Computed values

Within r²SCAN+rVV10, NdTh (space group R-3m, No. 166) (remark: 4f moments left out) is found to have a net magnetization of 0.00 Bohr magnetons per atom.

TlGaSe2 (space group I4/mcm, No. 140) was studied in r²SCAN+rVV10, where its V/N equals 25.8 Å³ per atom. In the lab, it shows a volume of 26.01 Å³/atom (diffraction).

Mg3BN3 (space group P63/mmc) was studied in HISS, where its band gap calculated with HISS equals 3.12 eV and its computed HISS minimum direct gap minus fundamental gap equals 0.00 eV.

Within r²SCAN, kappa-Hf9W4Co is found to have a minimum plasma frequency over all directions of 1.47 eV, a maximum directional plasma frequency ω_p,max of 2.42 eV, an intraband plasma frequency for a-axis polarisation of 1.47 eV, a plasma frequency along the b axis of 1.47 eV, a plasma frequency ω_p along c of 2.42 eV and an rms electron velocity at the Fermi level of 1.72 10⁵ m/s.

DyFe2Si2(116) surface (space group I4/mmm, No. 139) was studied in r²SCAN, where its work function Φ equals 4.03 eV.

Fe5Ga2Si (space group I4/mmm, No. 139) was studied in r²SCAN, where its largest site-resolved magnetic moment equals 2.63 μB, its J_s equals 0.00 T, its spin polarization ratio at the Fermi energy (absolute value) equals 0.00 % and its FM stabilisation energy against the most favourable competing order equals -37 meV per magnetic atom.

Within Boltzmann equation in the hybrid HSE06, Y3MoO6 (space group R-3, No. 148) is found to have a κ_C/(κ_P + κ_C) at 300 K (phonon BTE, HSE06) of 3.00 % and a HSE06-BTE average phonon linewidth normalized by frequency at 300 K of 1.20 %.

Sc3ZrN3 (space group C2/m, No. 12) (spin-orbit: if heavy) was studied in linear response in r²SCAN, where its total EPC strength equals 0.42.